DFT results

MgMn₄Zr [F-43m] by r²SCAN+rVV10 => formation energy from the elements 0.24 eV/atom
full-Heusler Co₂SnTi by MS2 (remark: doubtful: it includes the strain energy of another functional's geometry) => formation energy from the elements -0.57 eV/atom [experimental value: formation enthalpy = -154 kJ/mol (powder, 298 K, high-temperature direct synthesis calorimetry)]
BiGaO₂S [P4mm] by HSE06 => conduction-band effective mass 0.31 m₀
AlLu₂O₆Sc [C2/m] by LDA (remark: doubtful: it includes the strain energy of another functional's geometry) => formation energy from the elements -3.70 eV/atom
CuPd₃ [I4/mmm] by PBEsol => mean atomic volume 13.8 Å3/atom
F₆In₂MgZn [Fm-3m] by PET-MAD-S 1.6 (machine-learned potential) => Hill shear modulus 32.80 GPa, E_Hill 86.52 GPa, elastic tensor component C11 119.7 GPa, elastic tensor component C12 59.55 GPa, elastic tensor component C44 34.76 GPa, VRH Poisson's ratio 0.319
Ag₂Rh₃Sb [P-3m1], under biaxial strain of +1.2% in the (0001) plane by PBEsol (remark: without LO-TO splitting) => maximum zone-center phonon frequency (no LO-TO splitting) 221 cm-1
Ge₃Si₇ [R3m], (0001) plane strained biaxially by +1.5%, remaining dimensions unchanged by MACE-MPA-0 (machine-learned potential) => strain energy 5.841 meV atom⁻¹, average in-plane stress (tensile positive) 2.833 GPa
lutetium nickel borocarbide [I4/mmm], uniaxially strained by +1% along [001] by SCAN => density of electronic states g(E) within roughly 0.2 eV on either side of the Fermi level 0.489 states/eV per atom, strain energy 1.068 meV atom⁻¹, longitudinal stress in uniaxial tension (+) or compression (−) 3.305 GPa
Br₂NiSe₆ [P-1], using the PdSe₆Br₂ cell parameters by r²SCAN+rVV10 => lowest optical phonon frequency at Γ (imaginary shown as negative) 53.91 cm-1
O₈PbSn₃ [Pm] by LDA (remark: doubtful: it includes the strain energy of another functional's geometry) => excess enthalpy over a mechanical mixture of Pnma PbO₂ and Pnma SnO₂ 10.77 meV atom⁻¹
Y2InN [P63/mmc] by PET-OMat-S (machine-learned potential) => compression modulus 81 GPa